DFT results

amorphous SiO2 with 4.1×10¹⁴ OH/cm², reaction Mo(C6H6)2 → Mo(C6H6)* + C6H6, 1.45 nm² cell by r²SCAN+rVV10 (remark: this method missed its lab check on barriers; a lower path may exist; one patch of a glass that a learned potential made; the products lie above the transition state; the slab has a lower form) => activation barrier (from the adsorbed state) 1.69 eV
reaction HCl* → Cl* + H* on Si-terminated C54-TiSi2(111) precovered with 10.3 Cl per nm², 1.36 nm² cell by harmonic transition-state theory on rev-vdW-DF2 (remark: this method missed its lab check on clean surfaces' barriers; the surface itself rearranges; the layer rearranges into a lower form than its reference; an adsorbed state may be short-lived; the layer has a lower arrangement that the search missed; counts from the reactant's rearranged layer; may include a further rebuilding of the surface; the saddle is mainly another motion than the bond's breaking) => log10 of the forward rate constant in s⁻¹ (200 °C) 4.3, log10 of the forward rate constant in s⁻¹ (300 °C) 5.6, log10 of the forward rate constant in s⁻¹ (400 °C) 6.5, log10 of the backward rate constant in s⁻¹ (300 °C, per site at unit coverages) 1.5
tetragonal (P42/nmc) Hf0.5Zr0.5O2 with La on 12.5% of the cation sites and compensating vacancies on 3.12% of the O sites, clamped to the polar phase's (001) plane at +2% biaxial strain, in its own lowest orientation, one quasi-random Hf14Zr14La4O62 cell by HSE06 on r²SCAN+rVV10 geometries (remark: not checked against measurements; the tetragonal cell is distorted, and is tetragonal only on average) => theoretical band gap (counting any defect levels) 5.29 eV
gas-phase fragmentation of precursor ion GeH(OH)2⁺ to product ion GeH(OH)⁺ and neutral OH by ωB97M-V//ωB97X-D3(BJ) (remark: not checked against measurements) => dissociation energy at 0 K 4.25 eV
Sc5Si3 (space group P6_3/mcm) by optB88-vdW//rev-vdW-DF2 (remark: not checked against measurements) => harmonic free energy of formation at 200 °C -0.764 eV/atom, harmonic free energy of formation at 300 °C -0.763 eV/atom, harmonic free energy of formation at 400 °C -0.761 eV/atom
dissociative electron ionisation of an isolated InI3 molecule into InI2⁺, atomic iodine and 2 outgoing electrons by ωB97M-V//ωB97X-D3(BJ) (remark: not checked against measurements) => thermochemical threshold energy at 0 K 9.89 eV
CH3CH2CH3 adsorbed on Al/Ni-terminated NiAl(110) by detailed balance with unit sticking on rev-vdW-DF2 (remark: this method missed its lab check on binding energies) => log10 of the desorption rate constant in s⁻¹ (200 °C) 12.4, log10 of the desorption rate constant in s⁻¹ (300 °C) 12.8, log10 of the desorption rate constant in s⁻¹ (400 °C) 13.0
ZrO2 (space group Pca21), interstitial Ru, with the pure elements as reservoirs by r²SCAN with HSE06 band edges (remark: a lower state may be missing; not checked against measurements) => formation energy with Fermi level in mid gap 4.08 eV, most stable charge with Fermi level in mid gap 2 e
Cl2 on the bare Ta-terminated θ-TaN(0001) surface, coverage 1.12 per nm², reacted: split into 2 × Cl (on Ta), 1 Cl-Cl bond opened by RPBE (remark: the surface is metastable, as it has a lower form) => shortest bond from adsorbate Cl to surface Ta 2.50 Å
SiGe (F-43m) at a substitutional Bi doping level of 7.3×10²⁰ cm⁻³ (Si-site dopant fraction x = 3.12%), ordered alloy, periodic array of neutral dopants, at the undoped r2SCAN lattice, no spin-orbit coupling by HSE06 on r²SCAN geometries (remark: not checked against measurements) => Fermi level above the conduction band edge (undoped host with as many electrons in rigid bands) 0.242 eV, density of states at the Fermi level (undoped host with as many electrons in rigid bands) 4.8e+21 per eV per cm³
CaZn5 (space group P6/mmm) by DFT (r2SCAN) => lattice constant a 5.316 Å, lattice constant c 4.175 Å; vs lab value: a = 5.405, c = 4.183 Å
AlN(10-10), with one NH2 on each top Al and one H on each top N, after adsorbing 2.2 HF per nm², reaction HF(g) → HF(surface, split or whole), 0.93 nm² cell by RPBE//r²SCAN+rVV10 (remark: not checked against measurements) => mean reaction energy (from zero up to this coverage) -1.54 eV, mean reaction energy (from 1.1 per nm² up to this coverage) -1.54 eV
OH-terminated m-HfO2(-111) (terminal OH: 2.3 nm⁻², bridging OH: 2.3 nm⁻²), surface Hf atom (bonded to 6 O, and to N of the adsorbate; 1.8 Å below the adsorbate-free surface's top heavy atom; one of 2 alike) beside reacted Zr(NMe2)4 (split into C6H18N3Zr (on Hf and O) and C2H7N (with H from the slab, with no bond to the surface)), coverage 0.76 per nm² by PBEsol ΔSCF on r²SCAN+rVV10 geometries (remark: its lab check passed, but had no case like this; its calibration, in a metal, may not carry over; other products may be lower; less sure for a transition metal in a compound) => core-level Hf 4f7/2 binding energy (from the vacuum level of the adsorbate-free surface, calibrated to one measured line) 20.90 eV
cluster of 5 Cu atoms on a single layer of 1T-PtSe2, unreacted with the surface by DFT-PBEsol (remark: the same calculation in r2SCAN+rVV10 missed its lab check; the flat form isn't level) => energy of the heaped or upright form less the flat-lying form 0.14 eV
amorphous Ga-Zn oxide (Ga:Zn = 1:2), Ga atom (neighbours O at 1.82, 1.83 and 1.87 Å; nearest metal Zn at 2.84 Å; 1.81 Å from the defect) with the most spin in its sphere at an O vacancy (charge +1; the missing O was bonded to 2 Ga and 2 Zn; nearest metals Zn at 1.7 Å, Ga at 1.8 Å, Ga at 2.2 Å, Zn at 2.9 Å and Ga at 3.6 Å) by LAK on r²SCAN geometries (remark: not checked against measurements; a learned potential made the glass; the isotropic part lacks core polarization; this form is never the stable one in HSE06) => isotropic ⁶⁹Ga hyperfine coupling 1104 MHz, principal ⁶⁹Ga hyperfine value (smallest in size) 1038 MHz, principal ⁶⁹Ga hyperfine value (middle in size) 1047 MHz, principal ⁶⁹Ga hyperfine value (largest in size) 1228 MHz
gas-phase fragmentation of CuCl(PH3)⁺ to Cl⁺ and neutral Cu(PH3) by ωB97M-V//ωB97X-D3(BJ) (remark: not checked against measurements; the double hybrid and the other functionals disagree) => dissociation energy at 0 K 8.75 eV
non-crystalline InGaZnO4, O atom (neighbours Ga at 1.92 Å (which has 5 O), Zn at 1.97 Å (4 O), Zn at 2.06 Å (5 O), In at 2.18 Å (5 O)), defect-free, quenched sample 8, 1 eV broadening, energy scale calibrated to ZnO's measured peak by r²SCAN with half a core hole (remark: not checked against measurements; a learned potential made the glass) => peak cross-section of the O K-edge absorption (1st of 3 peaks) 1.32 Mb, peak cross-section of the O K-edge absorption (2nd of 3 peaks) 0.74 Mb, peak cross-section of the O K-edge absorption (3rd of 3 peaks) 0.52 Mb
hydrated C4H5O5⁻ ion in solution, singlet, closed by a hydrogen bond from an acidic OH to another of its oxygens, protonated at alcohol O and carboxyl O; ligand, in any protonation state: L-malate by B3LYP-D4/C-PCM with no outer waters => O-H bond length of the most positive H 0.978 Å, zero-point energy 253.5 kJ/mol
Si(100)-2×1:H, with a single H on every dimer atom, reaction Si-H* + PH3 → Si-PH2* + H2, 1.18 nm² cell, gas at 10 Pa by transition-state theory on r²SCAN+rVV10 (remark: this method missed its lab check on sticking probabilities; with estimated vibrations) => log10 of the net rate per site in s⁻¹, ignoring competing reactions (150 °C) -21.5, log10 of the net rate per site in s⁻¹, ignoring competing reactions (250 °C) -17.2, log10 of the net rate per site in s⁻¹, ignoring competing reactions (350 °C) -14.2, log10 of the net rate per site in s⁻¹, ignoring competing reactions (450 °C) -12.0
alpha-alumina (space group R-3c), H interstitial defect, charge +1, C1 symmetry by HSE06 at r²SCAN's lattice => bond length H-O (at the defect) 0.993 Å, distance H···O (to the nearest acceptor that the defect's H faces) 1.718 Å
bare Ru(0001) slab, reaction benzaldehyde → C7H5O* + H* (by C-H scission), 1.01 nm² cell by RPBE//r²SCAN+rVV10 (remark: r2SCAN+rVV10 missed its lab check on barriers) => activation barrier (from the adsorbed state) 0.44 eV, transition-state energy (relative to the separated reactants) -0.57 eV
single gas-phase pair of neutral He and Ni atoms, lowest electronic state found, spin-unrestricted by scalar-relativistic r²SCAN => expectation value of S² (2 Å apart) 2.01, expectation value of S² (2.2 Å apart) 2.01, expectation value of S² (2.4 Å apart) 2.01, expectation value of S² (2.6 Å apart) 2.01, expectation value of S² (2.8 Å apart) 2.01
4H-SiC (space group P63mc), Nb on C's site, on the 2a site with 4 Si neighbours at a mean 1.89 Å by hybrid DFT (HSE06) (remark: less sure for a partly filled d or f shell; a charge may not be stable; the host's gap may be too narrow) => transition level above valence band (+3/+2) 0.26 eV, transition level below conduction band (+3/+2) 2.88 eV, transition level above valence band (+1/0) 2.49 eV, transition level below conduction band (+1/0) 0.65 eV, transition level above valence band (0/-1) 2.64 eV, transition level below conduction band (0/-1) 0.50 eV
Cu(111) (clean surface), C atom (bonded to 3 H and Si; one of 3 alike) of intact adsorbed SiMe3(OMe), coverage 1.14 per nm² by r²SCAN on r²SCAN+rVV10 geometries => Bader charge of C (ground state) -0.76 e, range of the initial-state C 1s shifts over the like atoms (highest less lowest) 0.18 eV
the reaction cyclo[CH(SiH2)CHCHCHCH]* → cyclo[CH(SiH)CHCHCHCH]* + H* on Ni/Si-terminated NiSi(111) by rev-vdW-DF2 (remark: the surface itself rearranges; a lower path, on which other bonds change too, may exist) => Si-H distance in the transition state (breaking bond) 2.20 Å, magnitude of the transition state's imaginary frequency (rigid slab) 377 cm-1, net Bader charge on the adsorbate in the transition state -1.77 e, zero-point correction to the forward barrier -0.07 eV
organosilicate glass (SiCOH) with two methyl groups to three Si (modelled as Si27C18O45H54), one NH3 molecule, at one cell's bottleneck, centred 1.89 Å from the nearest atom of the undisturbed glass, closest contact H to H 1.87 Å, at the transition state by r²SCAN+rVV10 (remark: the glass is a bond-switching model; a lower path may be missing) => harmonic wavenumber of the guest with the glass held still (highest mode) 3630 cm-1, harmonic wavenumber of the guest with the glass held still (2nd highest mode) 3570 cm-1, harmonic wavenumber of the guest with the glass held still (3rd highest mode) 3470 cm-1, harmonic wavenumber of the guest with the glass held still (4th highest mode) 1660 cm-1, harmonic wavenumber of the guest with the glass held still (5th highest mode) 1640 cm-1, harmonic wavenumber of the guest with the glass held still (6th highest mode) 1070 cm-1
non-crystalline Ga2O3, Ga atom (bonded to 4 O; 3.58 Å from the defect) at an O vacancy holding one H (charge +1; as H on metal; the missing O was bonded to 4 Ga; nearest metals Ga at 1.8 Å, Ga at 2.1 Å, Ga at 2.2 Å, Ga at 2.3 Å and Ga at 3.4 Å) by DFT (r2SCAN) (remark: such values missed their lab check; a learned potential made the glass) => quadrupole coupling C_Q of ⁷¹Ga -19.5 MHz, field-gradient asymmetry η 0.53
monoclinic (P21/c) HfO2 with Y on 12.5% of the cation sites and F on 6.25% of the anion sites, stress-free, one quasi-random Hf28Y4O60F4 cell by DFT-PBEsol (remark: not checked against measurements) => theoretical band gap (counting any defect levels) 4.12 eV
perovskite-type SrTiO3, (001) film at +1% biaxial strain, space group Ima2, pseudocubic axes a ≤ b by DFT (LDA) (remark: the same calculation in PBEsol on the r2SCAN+rVV10 structure missed its lab check; its symmetry isn't settled) => optical permittivity along a 6.11, optical permittivity along b 6.11, optical permittivity along c 6.29
gas-phase reaction Mo(PhEt)(CO)3 → Mo(PhEt)(CO)2 + CO, PhEt: ethylbenzene by a collision-limit estimate on CCSD(T)//PBE0-D3(BJ) (remark: not checked against measurements) => log10 of an upper bound on the high-pressure rate constant in s⁻¹ (200 °C) -5.1, log10 of an upper bound on the high-pressure rate constant in s⁻¹ (300 °C) -1.0, log10 of an upper bound on the high-pressure rate constant in s⁻¹ (400 °C) 1.8
second transition state in the aqueous oxidation of the Si-H bond of Si(SiH3)3-H (a cluster model of silicon) by H2O2 with F⁻, 3 further explicit waters, etchant at 1 mol/L, its parts already together, multistep oxidation; at this point: H-O forms, Si-H breaks, O-O breaks and H transfer by B3LYP-D4/C-PCM => Si-H distance (bond to the leaving group) 1.667 Å, magnitude of the imaginary frequency 730 cm-1
gaseous RuF3(NH2), name: amidotrifluororuthenium by r²SCAN-D4//ωB97X-D3(BJ) (remark: not checked against measurements; a ground state's spin is unsure) => vertical ionization energy 10.03 eV, adiabatic ionization energy 9.44 eV, vertical electron affinity 2.94 eV, adiabatic electron affinity 3.12 eV